crystal	space group	case	theory	remark	result	experiment
ScIn2Ga3Al6P12	P1	-	r²SCAN	doubtful: it includes the strain energy of another functional's geometry	ΔH_f -0.62 eV atom⁻¹	-
Ni1 Pt1	-	slab model of the (100) surface, ~9 Å slab cut parallel to {111} of the cubic parent structure, with Ru occupying the outermost Pt sites	BLYP	-	net magnetic moment μ 0.67 μB per atom	-
(001) Bi1 In1 surface	No. 129	slab thickness = 19.6 Å	GGA-PBE	-	workfunction 4.29 eV	-
C2 Si1 W1	No. 186	neutral silicon-on-carbon antisite (next to 1 Si and 3 W), 32-atom simulation cell, with respect to the elemental phases	GGA-PBEsol	-	ΔE_f 0.95 eV	-
beta-Si3N4	-	substitutional carbon on the nitrogen site (site 2 of 2), on 1 of 16 sublattice sites	HSE06@PBE	-	calculated max. energy gap near E_F 3.214 eV; calculated gap between the highest occupied and lowest unoccupied levels 1.895 eV; net magnetic moment of the simulation cell (spin only) 1 μ_B; largest on-site spin moment 0.225 μ_B	undoped Si3N4 (γ, spinel, Fd-3m): band gap = 5.05 eV (direct)
ordered Zn0.5Cd0.5Al2O4	No. 216	neutral cadmium-on-aluminum antisite, 28 atoms/cell	GGA-PBEsol	doubtful	net magnetic moment of the simulation cell (spin only) 0.475 μ_B; largest on-site spin moment 0.097 μ_B	-
(10-10) beta-CuCl surface	-	slab thickness = 9.9 Å	BLYP	-	conduction band minimum below the vacuum level 4.00 eV	-
HfZr2N4	I-42d	-	r²SCAN	-	m_e* 0.59 m_0	-
Cd1 Ni1 Te4 Ti1	-	neutral cadmium-on-tellurium antisite (next to 3 Ni and 3 Ti) in a sheet, 28 atoms/cell	LDA	-	D(E) averaged from about 0.4 eV below to about 0.4 eV above E_F 0.836 states/eV per atom	-
cubic Ag2O	No. 224	-	optB88-vdW	doubtful	C11 75.04 GPa; C12 76.34 GPa; C44 -0.95 GPa	-
C2 Ta1 Zr1	No. 166	-	GGA-PBE	-	length of lattice vector a 3.236 Å; c-axis lattice parameter 15.94 Å	-
(010) Al1 As2 In2 Sb1 surface	No. 44	slab thickness = 6.4 Å	GGA-PBE	doubtful: it includes the strain energy of another functional's geometry	surface formation energy 0.55 J m⁻²	-
(100) C1 Li2 N2 surface	No. 139	slab thickness = 7.4 Å	LDA	doubtful: it includes the strain energy of another functional's geometry	surface formation energy 0.46 J m⁻²	-
(100) Cu2Sb-type MnAlGe surface	No. 129	slab thickness = 5.8 Å	GGA-PBEsol	-	mean distance to the closest neighbouring atom 2.481 Å; vertical distance between the film's topmost and bottommost nuclei 4.147 Å; minimum nearest-neighbour distance 2.436 Å	-
3R-GaSe	-	2D form, 1L nanosheet	HSE06@PBE	-	conduction band minimum below the vacuum level 3.48 eV	GaSe (phase not stated): electron affinity = 3.35 eV
FeCoNi	P2/m	-	GGA-PBE	-	ΔH_f -0.03 eV atom⁻¹	-
3R-MoSe2	-	2D form, 1L nanosheet	rev-vdW-DF2	-	ΔH_f -0.61 eV atom⁻¹	-
Al1 Cr1 Mo1	No. 107	-	GGA-PBE	doubtful	length of lattice vector a 3.098 Å; c-axis lattice parameter 8.862 Å	-
Ge7SnSi2	Imm2	-	r2SCAN+rVV10	doubtful: it includes the strain energy of another functional's geometry	ΔH_f 0.04 eV atom⁻¹	-
zinc-blende Si0.5Ge0.5	-	neutral lithium in an interstitial position, 54-atom cell, Si-rich growth conditions	AM05	doubtful: it includes the strain energy of another functional's geometry	ΔE_f 0.39 eV	-
ScInN2	R-3m	neutral Sc-on-In antisite, 32-atom cell, from the pure elements	SevenNet-0 (machine-learned potential)	-	ΔE_f -4.44 eV	-
ordered W0.5Mo0.5Te2	No. 187	neutral tellurium vacancy (next to 3 Mo), 24-atom simulation cell, with respect to the elemental phases	vdW-DF	doubtful: it includes the strain energy of another functional's geometry	ΔE_f 2.05 eV	-
(11-20) ordered GaP0.5As0.5 surface	No. 156	slab thickness = 7.8 Å	PBE+D3(BJ)	-	conduction band minimum below the vacuum level 3.66 eV	-
O4 Ta1 Y1	No. 4	-	r²SCAN	doubtful: it includes the strain energy of another functional's geometry	ΔH_f -3.51 eV atom⁻¹	O4 Ta1 Y1 (M' monoclinic, P2/c): formation enthalpy = -2067 kJ/mol, or -3.571 eV/atom (powder, 298 K, oxide melt solution calorimetry with literature oxide enthalpies)